At the DFT-PBEsol level, the neutral phosphorus vacancy (VP) (site 1 of 4) in PbP2O6 in P21/c (72-atom host supercell, chemical potentials taken from the elemental phases) shows a formation energy E_f of 10.08 eV.
At the PET-OMat-S (machine-learned potential) level, a silver substitutional on mercury (AgHg) in ordered Mg0.5Hg0.5Te in Pmn21 (on 1 of 8 sublattice sites) shows a substitution energy E_sub of 0.32 eV.
According to SevenNet-l3i5 (machine-learned potential), NbHf3O in R-3m has an atomic volume of 17.3 Å³/atom.
According to DFT-PBEsol, Ag substituting for Sr in Sr2ZrTiO6 in C2/m (1 in 6) has a calculated widest band gap in the vicinity of the Fermi level of 1.806 eV and a calculated energy gap between occupied and unoccupied states of 0.197 eV.
According to DFT-PBEsol, a neutral titanium-on-cobalt antisite (TiCo) in CoMo2Ti3 in P4/mmm (24-atom host supercell, chemical potentials taken from the elemental phases) has a formation energy E_f of 1.04 eV.
At the DFT-PBEsol level, Ag2Pd9Fe in P4/mmm shows a N(E) within ~0.4 eV of E_F of 0.959 states/eV per atom, a spin polarization near the Fermi level of -18.87 % and a max. atomic spin moment m_s of 3.319 μ_B.
At the r2SCAN+rVV10 level, Ag substituting for Mn in HMnNiO3 in Cmc21 (1 in 4) shows a substitution energy E_sub of 5.18 eV.
According to EV93, the (11-20) surface of Sc2Ir3Zn in P-3m1 (13.3 Å film) has a WF of 3.79 eV.
At the DFT-PBEsol level, YSiGeTaO8 in I-4m2 shows a polycrystalline transverse sound velocity of 3.803 km/s and a Debye temperature from elastic constants of 562.2 K.
At the GAM level, neutral interstitial sulfur (S_i) in AgPd3S4 in P42/m (32-atom host supercell, chemical potentials taken from the elemental phases) (remark: doubtful: it includes the strain energy of another functional's geometry) shows a formation energy E_f of 1.91 eV.
According to vdW-DF3-opt1, the neutral technetium vacancy (VTc) (6-fold site) in C14 Laves phase Tc2Sc (scandium-rich, 36 atoms/cell) (remark: doubtful: it includes the strain energy of another functional's geometry) has a formation energy E_f of 2.34 eV.
According to DSH, α-V2O5 in Pmmn has a calculated widest band gap in the vicinity of the Fermi level of 4.209 eV and a calculated energy gap between occupied and unoccupied states of 4.209 eV. In experiments on it, the optical gap is 2.31 eV (powder, diffuse reflectance).
According to DFT-PBEsol, a thin film exposing the (101) face of In4AuRh (roughly 7 Å in thickness, a {111} face of the cubic parent, outermost indium substituted with gallium) (remark: doubtful) has a N(E) within ~0.2 eV of E_F of 0.613 states/eV per atom.
At the mBEEF level, the (110) surface of TiNb2Mo in F-43m (9.1 Å film) shows a N(E) within ~0.2 eV of E_F of 1.308 states/eV per atom.
At the DFT-r2SCAN level, the (11-20) surface of ordered In0.5Al0.5As0.25Sb0.75 in P3m1 (4.4 Å thin film) shows a nearest-neighbor distance averaged over all atoms of 2.588 Å, an extent of the slab's atomic coordinates along the surface normal of 3.070 Å and a min. internuclear distance of 2.408 Å.
According to PET-MAD-S 1.6 (machine-learned potential), a neutral Pd vacancy (site 1 of 3) in Ba2Pd4AuSb3 in P-4m2 (30-atom cell, from the pure elements) has a formation energy E_f of 1.06 eV.
At the DFT-HSE06 level, the neutral lutetium vacancy (VLu) in SnPtLu in P31m (27-site supercell) shows a N(E) within ~0.4 eV of E_F of 0.364 states/eV per atom.
At the DFT-r2SCAN level, a thin film exposing the (100) face of CaRbSb (around 11 angstroms thick, outermost calcium swapped out for barium) shows an EA of 1.54 eV.
According to DFT-PBEsol, neutral interstitial arsenic (As_i) in Ga3In4PAs6 in P1 (28-atom host supercell, chemical potentials taken from the elemental phases) has a formation energy E_f of 2.44 eV.
According to DFT (LDA), Sn substituting for Al in Rb2NaAlH6 in Fm-3m (1 in 4) (remark: doubtful) has a total magnetic moment per cell of 0.000 μ_B and a max. atomic spin moment m_s of 0.000 μ_B.
At the DFT (LDA) level, the (110) surface of Mo2C in Pnnm (10.4 Å thin film) shows a WF of 4.20 eV. When Mo2C (phase not stated) is measured, the work function is 4.74 eV.
At the DFT-HSE06 level, the (001) surface of pseudobrookite TiSc2O5 (20.0 Å thin film) shows a nearest-neighbor distance averaged over all atoms of 1.945 Å, an extent of the slab's atomic coordinates along the surface normal of 18.19 Å and a min. internuclear distance of 1.733 Å.
At the DFT-PBEsol level, InHg2CsSe4 in I222 shows an average electron effective mass of 0.28 m_e.
At the DFT-PBEsol level, the (010) surface of CsBr3 in Pnma (16.4 Å thin film) shows an ionisation energy of 5.97 eV.